Simulation summary

According to r2SCAN+rVV10, LiTaNb2Se6 (space group P6322) has a volume of 21 Å³/atom. According to r2SCAN+rVV10, Ti3W2O11Cl2 (space group P1) has a volume of 14 Å³/atom. Measurements on NbCoB2 (Pnma) find a volume of 9.72 Å³/atom (diffraction). At the r2SCAN level, NbCoB2 (space group Pnma) shows a volume of 9 Å³/atom. According to r2SCAN+rVV10, TaNb2ReS8 (space group Imm2) has a volume of 19 Å³/atom. At the r2SCAN level, Ru5Si3 (space group Pbam) shows a volume of 13 Å³/atom. According to r2SCAN, Cs2NaTlF6 (space group Fm-3m) has a volume of 18 Å³/atom. At the r2SCAN+rVV10 level, LuTh5Bi3 (space group I4/mmm) shows a volume of 31 Å³/atom. According to PBE, Rb2Pt3Se4 (space group Fmmm) has a volume of 29 Å³/atom. According to r2SCAN, LiGeIrO4 (space group Imma) has a volume of 11 Å³/atom. At the r2SCAN level, GdTi3Te6 (space group R-3) shows a volume of 29 Å³/atom. According to r2SCANh, La2AlO3N (space group Cmcm) (spin polarisation off) has a volume of 13 Å³/atom. In experiments on Cs2O (R-3m), the volume is 33.10 Å³/atom (diffraction). According to r2SCAN, Cs2O (space group Pnma) has a volume of 31 Å³/atom. At the r2SCAN level, Mg2Ir2BeB (space group P3212) shows a volume of 13 Å³/atom. According to PBE, CsBi (space group P4122) has a volume of 72 Å³/atom. At the r2SCAN+rVV10 level, SrLuCuSe3 (space group Cmcm) shows a volume of 23 Å³/atom. According to PBE, eta-Ta2N3 (space group Pnma) has a volume of 10 Å³/atom. At the PBE level, KEu2TaO5 (space group Immm) shows a volume of 16 Å³/atom. According to r2SCANh, SrAlGeH (space group P3m1) has a volume of 19 Å³/atom. At the r2SCAN level, Co2FeAl (space group I4/mmm) shows a volume of 11 Å³/atom. According to r2SCAN+U, Na3Ni4(BO3)4 (space group R3) has a volume of 12 Å³/atom. According to r2SCAN+U, Mn2FeBr3Cl3 (space group Pmn21) has a volume of 24 Å³/atom. At the r2SCAN+rVV10 level, K4Li2Hg2S5 (space group Fmm2) shows a volume of 26 Å³/atom. According to PBE, Mn2Fe7Pt3Si8 (space group P4/mmm) has a volume of 12 Å³/atom. When SrMnO3 (P63/mmc) is measured, the volume is 11.64 Å³/atom (diffraction). At the r2SCAN+U level, SrMnO3 (space group R-3m) shows a volume of 12 Å³/atom. According to r2SCAN, Cs4O(CO3) (space group Cmc21) has a volume of 26 Å³/atom. According to r2SCAN, Mn4FeIr (space group Amm2) has a volume of 13 Å³/atom. At the r2SCAN+D4 level, ordered AuBr0.75Cl0.25 (space group Cmm2) shows a volume of 27 Å³/atom. According to HSE06, Lu2HfO4F2 (space group P-3m1) has a volume of 12 Å³/atom. According to r2SCAN, Gd3ZrSbAs3 (space group Pm-3m) has a volume of 25 Å³/atom. At the HSE06 level, BaAlBO4 (space group F-43m) shows a volume of 14 Å³/atom. At the HSE06 level, Rb2NaTlW2O8 (space group P-3m1) shows a volume of 19 Å³/atom. According to r2SCAN, ScMgNiAl (space group C2/m) has a volume of 17 Å³/atom.